Computed values

Na2Sr2Cd15 [R-3m] was studied in r²SCAN, where its K0 equals 45 GPa. BeCN₂ [I4̄m2] was studied in r2SCAN+rVV10, where its K0 equals 129 GPa. Within r2SCAN+rVV10, InAlS₃ [P6₁] is found to have a K0 of 36 GPa. Ru₂O₅ [C2/c] was studied in r²SCAN, where its K0 equals 170 GPa. Sc₄O [Cmm2] was studied in r²SCAN, where its K0 equals 79 GPa. Within r2SCAN+U, stoiberite (Cu₅V₂O₁₀) is found to have a K0 of 58 GPa. Within r²SCAN, ScTiO [P4/nmm] is found to have a K0 of 148 GPa. Experimentally, ErVO4 (I41/amd) has a bulk modulus of 134 GPa (single crystal, single-crystal XRD in helium). zircon-type ErVO₄ was studied in r²SCAN, where its K0 equals 150 GPa. Ti₅CuBi₃ [P6₃/mcm] was studied in r²SCAN, where its K0 equals 113 GPa. Within r²SCAN, KNdO₂ [R3̄m] is found to have a K0 of 78 GPa. Within r²SCAN, Zr₂CdTl [Cmmm] is found to have a K0 of 99 GPa. Within r2SCAN+U, A-site-ordered perovskite SrCu₃Sn₄O₁₂ is found to have a K0 of 199 GPa. K₂LiCuF₆ [Fm3̄m] was studied in r2SCAN+U, where its K0 equals 56 GPa. Within r²SCAN, Sc₂CuS [Cmcm] is found to have a K0 of 99 GPa. MnV4O12 [C2] was studied in r2SCAN+U, where its K0 equals 57 GPa. Tb₅Ru₂O₁₂ [C2/m] was studied in r²SCAN, where its K0 equals 171 GPa.